Formula, Symmetry, System, Theory, Remark, Result, lab value
orthorhombic Ni₂Se₃, Cmcm, -, DFT-HSE06, -, calculated band gap E_g 1.29 eV, -
triclinic La₄Pd₃Rh, P-1, "ordering with P1 symmetry, 50% of pairs unlike", r2SCAN+SOC, doubtful: it includes the strain energy of another functional's geometry, heat of formation -0.85 eV per atom, -
monoclinic SrAg₂Se₂, C2/c, -, DFT-HSE06, -, d_avg (Se site to first-shell neighbours) 2.663 angstrom, -
tetragonal TiMoRu₂, P4/mmm, "(100) plane strained biaxially by +1.6%, remaining dimensions unchanged", AM05, -, ⟨v_F⟩ 4.106 10⁵ m/s, -
monoclinic RuBi₂O₆, C2/m, -1.6% (100) biaxial strain, SevenNet-0 (machine-learned potential), -, volume per atom 13.7 Å³ per atom, -
Li5AgSe4, C2/m, -, DFT-PBEsol, -, "near-Fermi-level density of states (DOS, window half-width ≈ 0.2 eV) 0.160 states/eV per atom", -
cubic niobium(IV) carbide, F-43m, -, HISS, -, bulk modulus K 236 GPa, NbC (Fm-3m): bulk modulus 300 GPa (room-temperature experiment of Brown et al. 1966)
trigonal Hf₃S₂Se₂Te₂, P3m1, "+3.6% shear, axes [1-100] and [0001]", HSE06+D3(BJ), -, calculated band gap E_g 0.00 eV, -
orthorhombic ordered MgSb₀.₅As₁.₅, Cmc2₁, -, DFT-PBEsol, -, bulk modulus K 47 GPa, -
hexagonal Hf₆HgBi₂, P-62m, -, DFT (LDA), -, "near-Fermi-level density of states (DOS, window half-width ≈ 0.2 eV) 0.559 states/eV per atom", -
BeHg3S4, P-43m, at 2 GPa, rSCAN, -, volume per atom 21.9 Å³ per atom, -
tetragonal LaCuSe, P4/nmm, -, PET-MAD-S 1.6 (machine-learned potential), -, frequency of the lowest Γ-point optical mode (negative values denote imaginary frequencies) -30.40 cm^-1, -
tetragonal Sr₂HfTiSe₆, P4mm, -, DFT-PBEsol, -, volume per atom 26.2 Å³ per atom, -
yttrium zirconate pyrochlore, -, uniaxial [001] strain of +2.4%, DFT-PBEsol, -, elastic strain energy 5.846 meV/atom; tension-positive uniaxial stress 6.170 GPa, -
Ba2RuFeO6, P4/mmm, P4/mmm order with 33% unlike pairs, DFT-r2SCAN, -, volume per atom 12.9 Å³ per atom, -
rhombohedral BaRa₂Ga₃Si₃H₃, R3, -, DFT-PBEsol, -, elastic stiffness coefficient c13 28.08 GPa; elastic stiffness coefficient c33 68.84 GPa; elastic stiffness coefficient c44 43.44 GPa; ν_H 0.194; longitudinal wave speed c_L in a polycrystal 4.198 km s⁻¹; transverse acoustic velocity v_T in polycrystalline form 2.588 km s⁻¹, -
tetragonal Cd₃PtAu₂, P4/mmm, -, HSE03, -, calculated band gap E_g 0.00 eV, -
LaTaO4, I41/a, at 10 GPa, DFT-r2SCAN, -, a 5.310 angstrom; lattice parameter c 11.15 angstrom; ρ_calc 8.106 g/cc; average nearest-neighbor distance 1.965 angstrom; shortest La–neighbor distance in the first coordination shell 2.439 angstrom; d_max from La to its first coordination shell 2.443 angstrom, -
YPd2Al, P63/mmc, +2% biaxial strain in the (0001) plane, BLYP, -, volume per atom 20.3 Å³ per atom, -
orthorhombic In₂AlAs₃, Cmcm, -, HLE17, -, R(589 nm) 51.56 %; RI at 589 nm 4.716; imaginary part of the refractive index at 589 nm 2.504; RI at 193 nm 1.264; imaginary part of the refractive index at 193 nm 1.867, -
orthorhombic BaSr₃O₃, Imm2, +0.5% (001) biaxial strain, DFT-PBEsol, doubtful: the gap is so narrow that the bands may be inverted, electron effective mass m* 0.24 mₑ, -
hexagonal PbAs, P6₃/mmc, -, DFT-r2SCAN, doubtful: it includes the strain energy of another functional's geometry, structural energy difference relative to the C2/m form 55.30 meV/atom, -
LuScO3, R3c, -, DFT-PBEsol, doubtful: two programs disagree under PBEsol, electron effective mass m* 0.78 mₑ, -
rhombohedral AuAg₆, R-3m, -, WC, -, calculated band gap E_g 0.00 eV, -